According to GGA-PBEsol, Ru$_{2}$WTa (Pmmm) (at 10 GPa) has a DOS within ~0.2 eV of E$_{F}$ of 1.007 states/eV per atom and a Fermi velocity averaged over the Fermi surface of 4.431 10⁵ m/s.
According to GGA-PBE, NbVO$_{4}$ (I$\bar{4}$m2) (-0.75% uniaxial strain along [001]) has a volume per atom of 12.3 Å³ per atom.
According to HSE06@PBE, ZnHgS$_{2}$ (P3m1) (at 1 GPa) has a calculated E$_{g}$ (direct) of 1.488 eV.
According to PET-OMat-S (machine-learned potential), TiAlN2 (P4/mmm) has a c$_{44}$ of 145.1 GPa.
At the PET-MAD-S 1.6 (machine-learned potential) level, AlGa$_{2}$N$_{3}$ (Cc) (-3% biaxial strain in the (001) plane) shows an E(ε) − E(0) of 31.08 meV per atom and an average in-plane stress (tensile positive) of -15.78 GPa.
At the DFT-LDA level, ZnPbS$_{2}$ (Cm) (-1.5% biaxial strain in the (010) plane) shows a conduction-band effective mass of 0.43 m₀.
At the GGA-PBEsol level, Cu3Se2Te (P3m1) (+1% biaxial strain in the (0001) plane) shows an a-axis lattice constant of 4.000 Å, a c of 17.80 Å, a ρ$_{calc}$ of 6.411 g/cc, a mean NN distance of 2.433 Å, a shortest center-to-vertex distance in the Te coordination polyhedron of 2.507 Å and a distance from Te to its farthest first-shell neighbor of 2.644 Å.
According to rev-vdW-DF2, SnZnCu$_{2}$O$_{4}$ (P4mm) has a DOS within ~0.2 eV of E$_{F}$ of 0.303 states/eV per atom.
At the MEAM (force field) level, CuNi$_{3}$ (I4/mmm) (-3% uniaxial strain along [110]) shows a volume per atom of 11.0 Å³ per atom.
At the PBE+D3(BJ) level, RbCSeF$_{3}$ (P2$_{1}$/c) (remark: doubtful: it includes the strain energy of another functional's geometry) shows a formation energy per atom of -1.43 eV per atom.
According to DFT-LDA, AuIn2 (Fm-3m) has a volume per atom of 22.4 Å³ per atom. In experiments on it, the volume is 22.91 Å³/atom (diffraction).
At the PBE+D3 level, cubic BiRb$_{3}$ (-0.75% uniaxial strain along [111]) shows a volume per atom of 46.1 Å³ per atom.